Crystal & Space group & Case & Functional & Remark & net magnetization [Bohr magnetons per atom] & experiment \\
\hline
cubic CdNi$_3$O$_4$ & No. 221 & - & PBE & - & 0.73 & - \\
orthorhombic HfNiAs & No. 62 & - & PBE & - & 0.00 & - \\
hexagonal PdCoNi & No. 187 & - & revTPSS & - & 1.00 & - \\
Cs3MnBr5 & I4/mcm & - & HSE06 & - & 0.56 & - \\
TiPbPBr & - & isolated sheet & LDA & - & 0.00 & - \\
L10 iron platinum & - & +1.6% (001) biaxial strain & LDA & - & 1.62 & unstrained FePt (P4/mmm): net moment 1.7 μB/atom \\
Sr2HfRuO6 & C2/m & +1.5% biaxial strain in the (001) plane & r²SCAN & - & 0.20 & - \\
tetragonal CoAgAl$_2$ & No. 123 & ferromagnetic order & PBEsol & - & 0.13 & - \\
tetragonal Sr$_2$Cu$_3$O$_4$Br$_2$ & No. 139 & ε_[001] = +1%, uniaxial & PBEsol & doubtful & 0.07 & - \\
CrNbTe$_4$ & - & isolated sheet & optB86b-vdW & - & 0.41 & - \\
rhombohedral chromia & No. 167 & +1% (0001) biaxial strain & PBEsol & - & 0.00 & - \\
SnRuSr$_2$O$_6$ & P4/mmm & at a pressure of 8 GPa & PBE & not the ground state; doubtful & 0.17 & - \\
L12 Ni$_3$Pt & No. 221 & - & PBEsol & doubtful & 0.55 & saturation moment per atom 0.415 μB (Cu3Au type, 0 K, ordered state) \\
tetragonal CrFe$_4$B$_2$Si & No. 140 & P = 10 GPa & PBE & - & 0.66 & - \\
tetragonal BaSrRu$_2$O$_6$ & No. 123 & -1.5% (001) biaxial strain & WC & doubtful & 0.35 & - \\
monoclinic Co$_2$Pd$_5$Zn$_2$Ga & No. 12 & - & PBE & - & 0.00 & - \\